Simulation summary

Crystal	Space group	Case	Functional	Theoretical band gap Eg [eV]	expt.
ordered W0.5Mo0.5SSe	P3m1	-1% strain applied along the [11-20] axis	HSE06@PBE	1.17	W0.5Mo0.5SSe (alloy, P63/mmc): optical gap = 1.74 eV (nanostructure, UV-Vis absorbance)